Task: estimate the r2SCAN meta-GGA result for In2BN3 in P63mc.
Answer: hole conductivity effective mass (directional harmonic mean) 0.247 mₑ

Q: What does DFT (PBE) give for hexagonal cadmium(II) telluride (-1% uniaxial strain along [0001])?
A: The cell volume per atom is 36.1 Å³ per atom.
In experiments on unstrained CdTe (F-43m), the volume is 34.01 Å³/atom (diffraction).

Task: estimate the LAK result for InSc₄Y₃N₈ in Pm, No. 6.
Answer: hole conductivity effective mass (directional harmonic mean) 0.494 mₑ

Task: estimate the DFT (PBE) result for Al₂NiRu in P2₁, No. 4.
Answer: cell volume per atom 13.4 Å³ per atom

Q: What does DFT (PBE) give for AlGa₂InAs₄ in Cm, No. 8 (+0.75% uniaxial strain along [001])?
A: The hole conductivity effective mass (directional harmonic mean) is 0.100 mₑ.

Q: What does MS2 give for Ti₂Na₂Sb₂O in I4/mmm, No. 139 (+2.4% biaxial strain in the (001) plane)?
A: The density of states within about 0.2 eV of the Fermi energy is 0.321 states/eV per atom, the DOS spin polarization near EF is 48.41 % and the largest on-site spin moment is 0.704 Bohr magnetons.

Task: estimate the PBE+D3(BJ) result for hafnium(IV) chloride in C2/c, No. 15.
Answer: cell volume per atom 27.5 Å³ per atom
As measured, HfCl4 (P2/c) has a volume of 27.35 Å³/atom (diffraction).

Task: estimate the SevenNet-l3i5+D3(BJ) (machine-learned potential) result for Bi2Sb4SeTe8 in Cm (+4.5% biaxial strain in the (100) plane).
Answer: strain energy per atom 13.82 meV/atom and ⟨σ∥⟩ (tension positive) 1.436 GPa

Q: What does TPSS give for PtPdSi2 in Pmn21 (-3% biaxial strain in the (001) plane, other dimensions held)?
A: The density of states within about 0.2 eV of the Fermi energy is 0.272 states/eV per atom.

Task: estimate the RPBE+D3 result for AlGa₂BP₄ in Pm, No. 6 (-1.5% biaxial strain in the (001) plane).
Answer: calculated E_gap 0.66 eV

Task: estimate the PBEsol+D3 result for a 2D sheet of InSb₃Se₆ (remark: doubtful).
Answer: electron affinity χ 4.73 eV

Q: What does PW91+U give for KScPb2O6 in Amm2 (remark: doubtful)?
A: The density of states within about 0.2 eV of the Fermi energy is 0.061 states/eV per atom.

Q: What does PBE+D2 give for Nb2O3Se in P3m1 (+3% biaxial strain in the (0001) plane)?
A: The density of states within about 0.2 eV of the Fermi energy is 0.994 states/eV per atom.

Q: What does PET-MAD-S 1.6 (machine-learned potential) give for YSc2AlN4 in C2/m (remark: without LO-TO splitting)?
A: The highest Γ-point phonon frequency is 675 1/cm.

Task: estimate the DFT (PBEsol) result for Ni₃Co₄Fe₇ in Pm, No. 6 (+0.75% shear strain between [001] and [010]).
Answer: mean nearest-neighbor separation 2.456 Å, shortest center-to-vertex distance in the Ni coordination polyhedron 2.458 Å and first-shell Ni bond distance (max.) 2.513 Å

Task: estimate the GLLB-SC result for SiGe₃O₈ in Immm, No. 71 (-3% biaxial strain in the (001) plane).
Answer: calculated Eg (direct) 4.786 eV

Q: What does r2SCAN+D3(BJ) give for titanic chloride in P2/c, No. 13 (remark: doubtful)?
A: The hole conductivity effective mass (directional harmonic mean) is 1.440 mₑ.

Task: estimate the EAM (force field) result for D022 titanium trialuminide in I4/mmm, No. 139 (remark: doubtful: it relaxed to a cell whose proportions differ from the given one's by over 8%).
Answer: G_VRH 49.75 GPa, E_VRH 130.3 GPa, second-order elastic constant C11 169.5 GPa, second-order elastic constant C12 98.76 GPa, second-order elastic constant C13 89.23 GPa and second-order elastic constant C33 139.9 GPa
Measurements on TiAl3 (I4/mmm) find a shear modulus of 93 GPa (tI8, polycrystal, average of single-crystal constants), a Young's modulus of 215 GPa, a C11 of 217.7 GPa (tetragonal, single crystal), a C12 of 57.7 GPa (tetragonal, single crystal), a C13 of 45.5 GPa (tetragonal, single crystal) and a C33 of 217.5 GPa (tetragonal, single crystal).

Task: estimate the rev-vdW-DF2 result for h-BN in P63/mmc (-1.5% uniaxial strain along [1-100]).
Answer: a-axis lattice constant 2.486 Å, c-axis length 6.580 Å, ρ 2.320 g cm⁻³, mean nearest-neighbor separation 1.434 Å, shortest center-to-vertex distance in the B coordination polyhedron 1.434 Å and first-shell B bond distance (max.) 1.446 Å
Experimentally, unstrained BN (hexagonal, P63/mmc) has a density of 2.27 g/cm³ (ceramic, sintered). Experimentally, unstrained BN (hexagonal, graphite-like, P63/mmc) has a = 2.504, c = 6.674 Å.

Q: What does PET-OMat-S (machine-learned potential) give for Sr₂BaSb₂ in Cmc2₁, No. 36?
A: The bulk elastic modulus is 24 GPa.

Q: What does DFT (PBEsol) give for Ni₃Pd₃FeV in P4̄m2, No. 115?
A: The magnetization M is 0.65 μ_B/atom.

Task: estimate the DFT (PBEsol) result for Zr3TiO8 in Amm2 (at 8 GPa).
Answer: me* 1.16 mₑ

Task: estimate the DFT (PBEsol) result for TiBa₂OF₆ in Cc, No. 9 (+3% uniaxial strain along [010], other dimensions held).
Answer: mean nearest-neighbor separation 2.172 Å, shortest center-to-vertex distance in the Ti coordination polyhedron 1.745 Å and first-shell Ti bond distance (max.) 2.048 Å

Q: What does B3LYP give for PbCdS₂ in P3m1, No. 156?
A: The calculated Eg (direct) is 3.047 eV.

Task: estimate the PET-OMAD-S (machine-learned potential) result for W₃Ta₂C₂N₃ in P3m1, No. 156.
Answer: G_VRH 213.0 GPa, E_VRH 532.1 GPa, second-order elastic constant C11 602.9 GPa, second-order elastic constant C12 206.0 GPa, second-order elastic constant C13 204.6 GPa and second-order elastic constant C33 756.0 GPa

Task: estimate the DFT (PBE) result for AgCu5Sn2 in Pm (-1% biaxial strain in the (010) plane) (remark: doubtful).
Answer: density of states within about 0.2 eV of the Fermi energy 0.270 states/eV per atom

Task: estimate the DFT-LDA result for Mg4CdNiO6 in P2/m.
Answer: magnetization M 0.17 μ_B/atom

Q: What does MACE-MPA-0+D3(BJ) (machine-learned potential) give for rutile titania in P4₂/mnm, No. 136 (+0.75% biaxial strain in the (001) plane)?
A: The cell volume per atom is 10.6 Å³ per atom.
When unstrained TiO2 (P42/mnm) is measured, the volume is 10.38 Å³/atom (diffraction).

Q: What does DFT (PBEsol) give for Ti₂ZrBa₃O₉ in P4mm, No. 99 (+2.4% uniaxial strain along [100], other dimensions held) (remark: doubtful)?
A: The hole conductivity effective mass (directional harmonic mean) is 1.305 mₑ.

Task: estimate the LAK result for MoTi₃Si₈ in P2/m, No. 10 (remark: doubtful: it includes the strain energy of another functional's geometry).
Answer: heat of formation -0.25 eV/atom

Q: What does mBJ give for TaBiPb₂O₆ in R3̄, No. 148 (remark: doubtful)?
A: The hole conductivity effective mass (directional harmonic mean) is 0.658 mₑ.

Task: estimate the DFT (PBE) result for zinc metasilicate in R32, No. 155 (+3.6% uniaxial strain along [0001]).
Answer: strain energy per atom 12.93 meV/atom and uniaxial stress (tension positive) 12.84 GPa